TlI-type AgCl; HSE06; theoretical band gap 1.90 eV [observed: AgCl (Fm-3m): band gap = 3.2 eV (indirect)]
NaP5 (P21/m); r2SCAN+rVV10; theoretical band gap 1.06 eV
Te₃O₈ (No. 5); HSE06; theoretical band gap 3.17 eV
BaTaO2N (Pmc21); HSE06; theoretical band gap 2.63 eV [observed: BaTaO2N (cubic perovskite, Pm-3m): band gap = 1.8 eV (powder, diffuse reflectance)]
RhMo₃ (No. 223); r²SCAN; theoretical band gap 0.00 eV
Al₄Sc₃La (No. 123); r²SCAN; theoretical band gap 0.00 eV
Cd₂O₃H₂ (No. 164); DD-RSH-CAM with spin-orbit coupling; theoretical band gap 3.53 eV
PtBaSe (No. 63); HSE06; theoretical band gap 0.95 eV
KAsS₂ (No. 9); G0W0 with spin-orbit coupling; theoretical band gap 4.13 eV
TaMg₂N₃ (No. 9); r2SCAN+rVV10; theoretical band gap 1.58 eV
chalcopyrite CdGeP₂ (No. 122), start: r²SCAN; GW (G0W0 from r2SCAN); theoretical band gap 1.65 eV [observed: band gap = 1.72 eV]
Ni₃Rb₂S₄ (No. 69); r²SCAN; theoretical band gap 1.02 eV